{"formula": "MgZrO3", "sg": "R-3", "case": "(11-20) surface, 5.3 Å film", "xc": "DFT (PBEsol)", "calculated smallest direct gap [eV]": 4.126}
{"formula": "hexagonal SrAuAs(11-20) surface", "sg": "P-6m2", "case": "4.4 Å thick film", "xc": "r2SCAN+SOC", "calculated smallest direct gap [eV]": 0.684}
{"formula": "orthorhombic Ca2CdBi2(100) surface", "sg": "Cmc21", "case": "7.1 Å thick film", "xc": "vdW-DF2", "calculated smallest direct gap [eV]": 0.323}
{"formula": "SrZnO2", "sg": "R-3m", "xc": "DFT (PBEsol)", "calculated smallest direct gap [eV]": 3.024, "experimental value": "SrZnO2 (Pnma): band gap = 3.95 eV (nanostructure, optical absorption edge)"}